{"compound": "Ag2GeS3", "space_group": "Cmc21", "system": "using the r²SCAN-relaxed structure", "method": "HISS", "calculated direct band gap [eV]": 2.30, "observed": "smallest direct gap 2.13 eV (powder, UV-vis diffuse reflectance)"}
{"compound": "gamma-CsPbI3", "space_group": "Pnma", "system": "on the r2SCAN+rVV10 structure", "method": "HSE06 with spin-orbit coupling", "calculated direct band gap [eV]": 1.18}